First-principles data

Compound & Symmetry & Case & Method & Remark & Result & measured \\
\hline
Ti6Cd2Cu & Fmmm & +2.25% uniaxial strain along [010] & DFT-HSE06 & - & calculated E$_g$ 0.0 eV & - \\
rhombohedral Pb$_4$SnS$_4$Se & R$\bar{3}$m, no. 166 & -2% equibiaxial strain in (0001) & DFT-HSE06 & - & average volume per atom 26 Å^3/atom & - \\
BaNiO2 & Cmcm & +3.6% shear strain between [001] and [010] & TPSSh & - & calculated E$_g$ 1.8 eV & - \\
TiSTe & C2/m & - & DFT-HSE06 & doubtful: it includes the strain energy of another functional's geometry & heat of formation -1.1 eV atom⁻¹ & - \\
triclinic CuHg$_2$As$_2$O$_8$ & P$\bar{1}$, no. 2 & - & DFT-HSE06 & doubtful: two programs disagree under PBEsol & average volume per atom 15 Å^3/atom & - \\
tetragonal AgZn$_2$AlO$_4$ & I$\bar{4}$2m, no. 121 & - & SevenNet-l3i5+D3(BJ) (machine-learned potential) & - & isotropic shear modulus μ (Hill approximation) 27.32 GPa; isotropic Young's modulus in the Voigt–Reuss–Hill (VRH) scheme 76.31 GPa; elastic stiffness coefficient c$_{11}$ 162.2 GPa; elastic stiffness coefficient c$_{12}$ 123.5 GPa; elastic stiffness coefficient c$_{13}$ 110.1 GPa; elastic stiffness coefficient c$_{33}$ 123.0 GPa & - \\
trigonal GeSiC & P$\bar{3}$m1, no. 164 & - & DFT-r2SCAN & - & heat of formation 0.5 eV atom⁻¹ & - \\
RbBC & P63/mmc & - & PET-MAD-S 1.6 (machine-learned potential) & - & elastic stiffness coefficient c$_{44}$ 51.71 GPa; Poisson's ratio from the Hill-averaged bulk and shear moduli 0.164; longitudinal wave speed c$_L$ in a polycrystal 7.426 km s⁻¹; polycrystalline shear wave velocity 4.707 km s⁻¹; Θ$_D$ (elastic) 659.8 K & - \\
monoclinic Cd$_2$Ge$_2$AsP$_3$ & C2, no. 5 & +2% uniaxial deformation along [100] & DFT-r2SCAN & - & lowest zone-center optical phonon frequency (negative if imaginary) 59.90 cm-1 & - \\
tetragonal CsBeAs & P4/nmm, no. 129 & - & vdW-DF3-opt1 & without LO-TO splitting & highest-frequency Γ mode without LO–TO splitting 494 cm-1 & - \\
monoclinic Zn$_6$Te$_5$Se & Cm, no. 8 & - & DFT-PBEsol & - & incompressibility 52 GPa & - \\
2H-zinc monoselenide & - & +1% uniaxial deformation along [11$\bar{2}$0], cell otherwise fixed & DFT-PBEsol & doubtful & low-frequency dielectric constant 10 & unstrained ZnSe (zincblende, F-43m): static permittivity 9.2 \\
monoclinic CrCuTe$_4$ & P2/m, no. 10 & +3% (100) biaxial strain, out-of-plane dimension fixed & HSEsol & - & DOS within ~0.2 eV of E$_F$ 0.191 states/eV per atom; spin polarization ratio near the Fermi energy 30.70 %; max. atomic spin moment m$_s$ 3.414 μ_B; elastic strain energy 14.35 meV per atom; mean in-plane normal stress in the tension-positive convention 2.818 GPa & - \\
cubic ordered Mg$_{0.25}$Hg$_{0.75}$Te & P$\bar{4}$3m, no. 215 & - & SG4 & - & heat of formation -0.3 eV atom⁻¹ & - \\
trigonal diarsenic triselenide & P$\bar{3}$m1, no. 164 & +2.4% equibiaxial strain in (0001) & r2SCAN+D3(BJ) & without LO-TO splitting & highest-frequency Γ mode without LO–TO splitting 246 cm-1 & - \\
tetragonal CuSiP$_2$ & I$\bar{4}$2d, no. 122 & - & vdW-DF2 & - & calculated E$_g$ 0.0 eV & - \\
monoclinic La$_2$C$_2$N$_4$IBr & Pm, no. 6 & - & DFT-r2SCAN & - & average volume per atom 18 Å^3/atom & - \\
trigonal PtPbBiO$_6$ & P312, no. 149 & - & DFT-r2SCAN & - & lowest zone-center optical phonon frequency (negative if imaginary) 71.54 cm-1 & - \\
tetragonal NiCu$_2$Al & P4/mmm, no. 123 & - & DFT-HSE06 & without LO-TO splitting & highest-frequency Γ mode without LO–TO splitting 297 cm-1 & - \\
orthorhombic tin(II) oxide & Pmn2$_1$, no. 31 & under +1.5% shear between [100] and [010] & r2SCAN+rVV10 & - & elastic strain energy 0.090 meV per atom; σ$_{shear}$ 0.099 GPa & - \\
monoclinic In$_2$Ga$_5$N$_4$As$_3$ & Cm, no. 8 & - & DFT-HSE06 & - & heat of formation -0.1 eV atom⁻¹ & - \\
Ni4N & Pm-3m & -1.6% biaxial strain in the (001) plane & DFT-PBEsol & - & DOS within ~0.2 eV of E$_F$ 1.605 states/eV per atom; spin polarization ratio near the Fermi energy -41.05 %; max. atomic spin moment m$_s$ 0.634 μ_B; elastic strain energy 7.442 meV per atom; mean in-plane normal stress in the tension-positive convention -7.908 GPa & - \\
orthorhombic platinum digermanide & Pnnm, no. 58 & -2% equibiaxial strain in (001) & DFT-r2SCAN & - & average volume per atom 18 Å^3/atom & unstrained PtGe2 (Pnnm): volume 17.39 Å³/atom (diffraction) \\
Cr3Si-type Mo$_3$Al & - & - & PET-OMAD-S (machine-learned potential) & - & isotropic shear modulus μ (Hill approximation) 133.3 GPa; isotropic Young's modulus in the Voigt–Reuss–Hill (VRH) scheme 334.5 GPa; elastic stiffness coefficient c$_{11}$ 454.6 GPa; elastic stiffness coefficient c$_{12}$ 113.6 GPa; elastic stiffness coefficient c$_{44}$ 113.0 GPa; Poisson's ratio from the Hill-averaged bulk and shear moduli 0.255 & - \\
cubic Ba$_2$ZrTiSe$_6$ & Fm$\bar{3}$m, no. 225 & - & DFT-r2SCAN & - & volumetric mass density 5.381 g/cm³; mean nearest-neighbour distance 2.759 Å; unit-cell edge length a 10.31 Å; average distance from the Se site to its 2 nearest neighbors 2.577 Å & - \\
MgCd2HgSe4 & I-42m & +1.2% biaxial strain in the (001) plane & DFT (LDA) & - & average volume per atom 27 Å^3/atom & - \\
orthorhombic ScCoNi$_2$B$_2$ & Cccm, no. 66 & - & DFT-PBEsol & doubtful: the cell and its end members may not have kept one structure & enthalpy of mixing ΔH$_{mix}$ from the P6/mmm end members ScCo$_3$B$_2$ and ScNi$_3$B$_2$ -18.11 meV per atom & - \\
hexagonal TiO$_3$ & P6$_3$/mmc, no. 194 & - & DFT-r2SCAN & - & average volume per atom 14 Å^3/atom & - \\
monoclinic ordered InSe$_{0.5}$S$_{0.5}$ & P2/m, no. 10 & - & B3PW91 & - & calculated minimum direct band gap 2.619 eV & - \\
tetragonal NiPt$_5$Fe$_2$ & I4/mmm, no. 139 & -2.4% equibiaxial strain in (001) & DFT-PBEsol & - & DOS within ~0.2 eV of E$_F$ 1.076 states/eV per atom; spin polarization ratio near the Fermi energy -54.64 %; max. atomic spin moment m$_s$ 3.135 μ_B; elastic strain energy 18.48 meV per atom; mean in-plane normal stress in the tension-positive convention -9.467 GPa & - \\
orthorhombic Zr$_2$Fe$_2$Al & Immm, no. 71 & +1.5% uniaxial deformation along [100] & DFT-r2SCAN & - & DOS within ~0.2 eV of E$_F$ 0.638 states/eV per atom; elastic strain energy 1.429 meV per atom; applied uniaxial stress (σ > 0 for tension) 2.035 GPa & - \\
orthorhombic K$_2$Ag$_2$TiSe$_4$ & C222, no. 21 & - & r2SCAN+rVV10 & - & average volume per atom 27 Å^3/atom & - \\